Calculated properties

anti-ThCr2Si2-type La2BiO2 was studied in SCAN, where its average DOS within approximately ±0.4 eV of the Fermi level equals 0.156 states/eV per atom.
A 2D slab of hexagonal gallium(II) telluride (2 layers thick) was studied in DFT-r2SCAN, where its electron affinity χ equals 3.93 eV.
A 2D slab of ZrSn2S6 was studied in HSE03, where its electron affinity χ equals 5.53 eV.
Within DFT-HSE06, Nb substituting for Ti (Nb_Ti) in geikielite (magnesium metatitanate) (R-3, No. 148) (x_Nb = 12.5%) is found to have a calculated largest E_g near the Fermi energy of 4.704 eV, a calculated electronic gap between occupied and empty levels of 0.000 eV, a M_tot per cell of 1 Bohr magnetons and a max. atomic spin moment m_s of 0.146 Bohr magnetons. Experimentally, undoped MgTiO3 (R-3) has a band gap of 3.7 eV (298 K).
Within MACE-MPA-0 (machine-learned potential), Al5InP4As2 (Cm) is found to have a volume of 22.4 A^3/atom.
monoclinic TiSnSSe3 (Pm, No. 6) was studied in PBE+D3(BJ), where its volume equals 22.9 A^3/atom.
Within DFT-PBEsol, tetragonal Pb2TiNbO6 (P4/mmm, No. 123) is found to have an average DOS within approximately ±0.4 eV of the Fermi level of 0.249 states/eV per atom.
Within DFT-PBE, Pd substituting for Pt (Pd_Pt) (site 2 of 4) in trigonal Pt4NiSi5 (P3m1, No. 156) (1 out of 12) is found to have an average DOS within approximately ±0.4 eV of the Fermi level of 0.365 states/eV per atom.
cubic nickel disilicide (Fm-3m, No. 225) was studied in DFT-PBEsol, where its volume equals 13.1 A^3/atom. Experimentally, NiSi2 (Fm-3m) has a volume of 13.17 Å³/atom (diffraction).
chalcopyrite CuAlSe2 (I-42d) was studied in PET-OMat-S (machine-learned potential), where its volume equals 22.2 A^3/atom. As measured, CuAlSe2 (I-42d) has a volume of 21.54 Å³/atom (diffraction).
Within DFT-PBE, Ta substituting for Ti (Ta_Ti) in orthorhombic ordered TiGa0.5Al0.5 (Pmmm, No. 47) (biaxial ε_∥ = +1% on (001) ≡ {100}_tet, 12.5% Ta) is found to have a length of lattice vector a of 2.853 Å, a lattice parameter b of 4.070 Å, a c-axis lattice parameter of 5.590 Å, an average distance from the dopant site to its 12 nearest neighbors of 2.846 Å and a per-atom volume change ΔV/V_0 of 0.369 %.
The (11-20) surface of In3Ga2As5 (Cm) (4.2 Å film) was studied in DFT-r2SCAN, where its ionization potential (IP) equals 5.41 eV.
Within DFT-PBE, monoclinic PdTeSe(010) surface (C2/m, No. 12) (7.9 Å thick film) is found to have an electron work function of 4.86 eV.
A slab cut parallel to the (110) plane of Na2HgO2 (thickness ~7 Å, Cu replacing the outermost Hg atoms) was studied in DFT-PBE, where its mean nearest-neighbour (NN) spacing equals 2.075 Å, its geometric thickness (center to center of the outermost atoms) equals 4.872 Å and its nearest-neighbour separation between a substitutional atom and the host film equals 1.770 Å.
Within SCAN, monoclinic FePtSi2(001) surface (P21, No. 4) (4.7 Å thick film) (remark: doubtful: it includes the strain energy of another functional's geometry) is found to have a surface energy of 1.16 J m⁻².
Within DFT (LDA), Al substituting for Ni (Al_Ni) in orthorhombic FeCoPtNi (Pmmm, No. 47) (x_Al = 25%) is found to have an average DOS within approximately ±0.4 eV of the Fermi level of 0.992 states/eV per atom, a spin polarization near E_F of -40.26 %, a M_tot per cell of 19.91 Bohr magnetons and a max. atomic spin moment m_s of 2.723 Bohr magnetons.